Computed values

VSnS$_{4}$(110) surface (space group Imma, no. 74), thickness t = 9.8 Å
functional: GGA-PBEsol
calculated energy gap: 0.00 eV

MoRu2Co (space group P-6m2), (11-20) surface, 4.0 Å film
functional: r²SCAN
calculated energy gap: 0.00 eV

Mg2Sc3Ni2 (space group Cmmm), (110) surface, 3.6 Å film
functional: GGA-PBEsol
calculated energy gap: 0.00 eV

Ti2RuNiGe2 (space group Pmn21), (100) surface, 5.7 Å film
functional: GGA-PBEsol
calculated energy gap: 0.00 eV

Ti$_{2}$CAs(11-20) surface (space group R-3m, no. 166), thickness t = 4.8 Å
functional: HSE
calculated energy gap: 0.00 eV

fluorite CaF$_{2}$(311) surface, thickness t = 8.2 Å
functional: HSEsol
calculated energy gap: 7.39 eV
measured: bulk CaF2 (Fm-3m): band gap = 12.0 eV

AuNiSb(110) surface (space group F-43m, no. 216), thickness t = 10.6 Å
functional: MS-B86bl
calculated energy gap: 0.00 eV

Ni$_{3}$PtSi$_{4}$ (space group Pm, no. 6)
functional: optB86b-vdW
calculated energy gap: 0.00 eV

ScTa$_{4}$Fe$_{5}$ (space group P4/mmm, no. 123)
functional: rev-vdW-DF2
calculated energy gap: 0.00 eV

VCrIrSi (space group F-43m, no. 216)
functional: vdW-DF-C09
calculated energy gap: 0.00 eV

KNaTeBr$_{6}$(11-20) surface (space group P312, no. 149), thickness t = 7.3 Å
functional: HISS
calculated energy gap: 3.29 eV

Cs$_{2}$PdS$_{2}$(010) surface (space group Immm, no. 71), thickness t = 7.4 Å
functional: r2SCAN+SOC
calculated energy gap: 1.42 eV

Ti5Ru4Cu (space group P4/m)
functional: HSE
calculated energy gap: 0.00 eV

Ca$_{2}$RuZn$_{6}$(0001) surface (space group P-3m1, no. 164), thickness t = 17.4 Å
functional: HSE
calculated energy gap: 0.00 eV

GdFe$_{2}$B$_{2}$(100) surface (space group I4/mmm, no. 139), thickness t = 5.4 Å
functional: r²SCAN
calculated energy gap: 0.00 eV

Sr$_{3}$ZnIn(001) surface (space group Cmcm, no. 63), thickness t = 8.5 Å
functional: rev-vdW-DF2
calculated energy gap: 0.00 eV

ordered Sr$_{1.5}$Ca$_{0.5}$Zn(110) surface (space group P4mm, no. 99), thickness t = 10.9 Å
functional: HSE
calculated energy gap: 0.00 eV

BaGeP$_{2}$ (space group I-42d, no. 122)
functional: HSE
calculated energy gap: 1.21 eV

SrS$_{2}$(010) surface (space group C2/c, no. 15), thickness t = 11.2 Å
functional: r2SCAN+rVV10
calculated energy gap: 1.51 eV
measured: SrS2 (C2/c): band gap = 2.47 eV (nanostructure, diffuse reflectance)

BaMoF$_{6}$(11-20) surface (space group R-3, no. 148), thickness t = 15.9 Å
functional: HSE
remark: doubtful: the result may owe much to the strain of another method's geometry
calculated energy gap: 0.48 eV

BaCaAu2 (space group P4/mmm), (110) surface, 10.6 Å film
functional: SOGGA
calculated energy gap: 0.00 eV

Ti$_{4}$CuNi (space group P4/mmm, no. 123)
functional: HSE
calculated energy gap: 0.00 eV

ordered LaP$_{0.2}$Sb$_{0.8}$(001) surface (space group I4/mmm, no. 139), thickness t = 15.9 Å
functional: GGA-PBEsol
calculated energy gap: 0.00 eV

InAl3P2As2 (space group R3m)
functional: vdW-DF3-opt1
calculated energy gap: 1.28 eV

SrCo2Ga5 (space group Immm), (100) surface, 9.9 Å film
functional: HSE12
calculated energy gap: 0.00 eV

Sc$_{5}$Ru$_{4}$Rh (space group P4/mmm, no. 123)
functional: HSE
calculated energy gap: 0.00 eV

ordered AlSb$_{0.5}$P$_{0.5}$ (space group P-4m2, no. 115)
functional: GW (G₀W₀@r2SCAN)
calculated energy gap: 1.46 eV

Hf$_{2}$ZrS$_{2}$Se$_{4}$ (space group C2/m, no. 12)
functional: GLLB-SC
calculated energy gap: 1.35 eV

Sr$_{2}$AuCu(100) surface (space group P2$_{1}$/m, no. 11), thickness t = 11.5 Å
functional: HSE
calculated energy gap: 0.00 eV

ordered In$_{0.75}$Al$_{0.25}$P(11-20) surface (space group R-3m, no. 166), thickness t = 9.5 Å
functional: r²SCAN
calculated energy gap: 0.00 eV
measured: In0.75Al0.25P (alloy, P63mc): band gap = 2.05 eV (nanostructure, 300 K, cathodoluminescence)

BaMnN$_{3}$ (space group Cmcm, no. 63)
functional: BEEF-vdW
calculated energy gap: 0.00 eV

MgCd$_{3}$S$_{3}$Se (space group P3m1, no. 156)
functional: HSE
calculated energy gap: 2.01 eV